{"compound": "cinnabar-type mercuric selenide", "space_group": "#152", "system": "+3% biaxial strain in the (10-10) plane", "method": "r2SCAN+D3(BJ)", "theoretical smallest direct gap [eV]": 1.166, "observed": "unstrained HgSe (F-43m): band gap 0.0 eV (zero-gap material)"}
{"compound": "monoclinic CoCu₂Ni", "space_group": "#8", "system": "on the lattice of CoPt2Ni", "method": "GGA-PBE", "theoretical band gap [eV]": 0.0}
{"compound": "α-gallium", "system": "+0.5% biaxial strain in the (100) plane", "method": "LAK", "density of states within about 0.2 eV of the Fermi level [states/eV per atom]": 0.168, "mean Fermi velocity [10⁵ m/s]": 8.436}
{"compound": "rhombohedral WNbCN", "space_group": "#160", "method": "MACE-MPA-0 (machine-learned potential)", "volume [Å³/atom]": 11}
{"compound": "Cu7In3", "space_group": "C2", "system": "-1% uniaxial strain along [010]", "method": "GGA-PBEsol", "density of states within about 0.2 eV of the Fermi level [states/eV per atom]": 0.257}
{"compound": "orthorhombic TaW₃Si₈", "space_group": "#47", "method": "DFT-LDA", "theoretical band gap [eV]": 0.0}
{"compound": "orthorhombic Mg₂Hg₃Te₅", "space_group": "#44", "system": "+0.75% shear strain between [100] and [010]", "method": "GGA-PBEsol", "electron effective mass [m_e]": 0.04}
{"compound": "cubic Zr₃TaC₄", "space_group": "#221", "method": "GGA-PBEsol", "volume [Å³/atom]": 12}
{"compound": "monoclinic RbP₂BiSe₆", "space_group": "#4", "method": "PET-OMat-S (machine-learned potential)", "shear modulus (Hill average) [GPa]": 5.25, "Young's modulus (Hill average) [GPa]": 13.83, "Poisson's ratio (Hill average)": 0.316, "longitudinal speed of sound in a polycrystal [km/s]": 2.086, "transverse speed of sound in a polycrystal [km/s]": 1.081, "elastic Debye temperature [K]": 115.1}
{"compound": "SrRuO3", "space_group": "I4/mcm", "system": "+1.2% biaxial strain in the (001) plane", "method": "GGA-PBE", "density of states within about 0.2 eV of the Fermi level [states/eV per atom]": 0.463, "spin polarisation near the Fermi level [%]": -34.52, "largest spin moment on one atom [μB]": 1.304, "energy relative to the unstrained cell [meV/atom]": 2.834, "mean in-plane stress, positive in tension [GPa]": 3.183, "observed": "unstrained SrRuO3 (Pnma): ordered moment 1.4 μB (for Ru, neutron powder diffraction)"}
{"compound": "orthorhombic HfWO₅", "space_group": "#26", "method": "GGA-PBEsol", "hole mass (harmonic mean over directions) [m_e]": 2.658}
{"compound": "BiScAl2O6", "space_group": "I-42m", "system": "at 4 GPa", "method": "DFT-LDA", "volume [Å³/atom]": 10}
{"compound": "Al5B2N7", "space_group": "R3m", "method": "PET-OMat-S (machine-learned potential)", "formation energy [eV/atom]": -1.1}
{"compound": "tetragonal perovskite PTO", "system": "+1.5% uniaxial strain along [100]", "method": "PET-OMAD-S (machine-learned potential)", "remark": "without LO-TO splitting", "highest zone-center phonon [cm-1]": 624, "observed": "unstrained PbTiO3 (tetragonal, P4mm): highest zone-centre phonon 794 cm⁻¹ (single crystal, A1(LO3) mode, Raman)"}
{"compound": "rhombohedral ScInN₂", "space_group": "#166", "system": "-3.6% biaxial strain in the (0001) plane", "method": "optB88-vdW", "theoretical smallest direct gap [eV]": 2.378}
{"compound": "rhombohedral Zr₂CN", "space_group": "#166", "system": "+0.5% biaxial strain in the (0001) plane", "method": "GGA-PBE", "lattice constant a [Å]": 3.308, "lattice constant c [Å]": 16.09, "density [g/cm³]": 6.809, "mean distance to the nearest neighbour [Å]": 2.330, "shortest distance from Zr to its first shell of neighbours [Å]": 2.326, "longest distance from Zr to its first shell of neighbours [Å]": 2.342}